Compound	Space group	System	Theory	Theoretical band gap [eV]	observed
Fe-Co-Pd compound Fe4Co3Pd	Im-3m	with the lattice vectors of Fe4Co3Ni	r²SCAN+rVV10	0.00	-
PbSb2Te4	R-3m	biaxially strained by +3% in the (0001) plane	PBEsol0	0.83	-
Ni-Al compound Ni2Al5	R-3m	-	PBEsol	0.00	-
OsSbS	P21/c	+1.5% uniaxial strain along [100]	HSE06@PBE	1.83	unstrained OsSbS (P21/c): band gap = 1.2 eV (powder, 300 K, handbook value)
ilmenite MgTiO3	-	biaxially strained by -1% in the (0001) plane	PBE	3.56	unstrained MgTiO3 (geikielite, R-3): band gap = 3.7 eV
Cd2HgTe3	C222	-	PBEsol+D3(BJ)	0.00	-
gallium aluminum phosphide (Ga5AlP6)	P3m1	-	PBE	1.35	-
Li4ClI3	P3m1	-	HSE06@PBE	5.29	-